{"compound": "AgAuPS3", "space_group": "C2", "method": "HSE", "calculated smallest direct gap [eV]": 1.77}
{"compound": "monoclinic KAg₂VS₄", "space_group": "P2", "method": "HSE", "calculated smallest direct gap [eV]": 1.88}
{"compound": "scheelite-type hafnium silicate", "space_group": "I4₁/a", "method": "HSE", "calculated smallest direct gap [eV]": 6.89}
{"compound": "rhombohedral MgSn(BO₃)₂", "space_group": "R3̄", "method": "GGA-PBE", "calculated smallest direct gap [eV]": 3.70}
{"compound": "orthorhombic Ba₂OSe", "space_group": "Pmmn", "method": "r²SCAN", "calculated smallest direct gap [eV]": 2.44}
{"compound": "CaNiO2Cl", "space_group": "Cmcm", "method": "r²SCAN+U", "calculated smallest direct gap [eV]": 1.89}
{"compound": "rhombohedral CaHg(CO₃)₂", "space_group": "R3̄", "method": "HSE", "calculated smallest direct gap [eV]": 4.62}
{"compound": "orthorhombic YTeI", "space_group": "Pmmn", "method": "HSE", "calculated smallest direct gap [eV]": 2.13}
{"compound": "orthorhombic SrZrSe₂S", "space_group": "Pnma", "method": "HSE", "calculated smallest direct gap [eV]": 1.14}
{"compound": "Sr2MgWO6", "space_group": "I4/m", "method": "HSE", "calculated smallest direct gap [eV]": 4.58, "theoretical density [g/cm³]": 6.45, "energy relative to competing phases [meV per atom]": -46, "experimental value": "optical gap 3.6 eV (at room temperature, from the onset of optical absorption)"}
{"compound": "Cr2O3F3", "space_group": "R3", "method": "r²SCAN+U", "calculated smallest direct gap [eV]": 1.26}
{"compound": "CdO", "space_group": "Fm-3m", "method": "HSE06+D3", "calculated smallest direct gap [eV]": 2.47, "theoretical density [g/cm³]": 8.43, "energy relative to competing phases [meV per atom]": -321, "experimental value": "smallest direct gap 2.3 eV (rocksalt, optical band gap), density 8 g/cm³"}
{"compound": "Ba5Ta4S15", "space_group": "R-3m", "method": "HSEsol", "calculated smallest direct gap [eV]": 0.82, "calculated SOC-corrected band gap [eV]": 0.71, "theoretical density [g/cm³]": 5.56, "energy relative to competing phases [meV per atom]": 26}
{"compound": "rhombohedral Ba₂AgO₂Cl", "space_group": "R3̄m", "method": "HSE", "calculated smallest direct gap [eV]": 4.06}
{"compound": "monoclinic lithium magnesium orthosilicate", "space_group": "Pc", "method": "GGA-PBE", "calculated smallest direct gap [eV]": 5.05}
{"compound": "ZnBeSi2O6", "space_group": "C222", "method": "HSE", "calculated smallest direct gap [eV]": 6.48}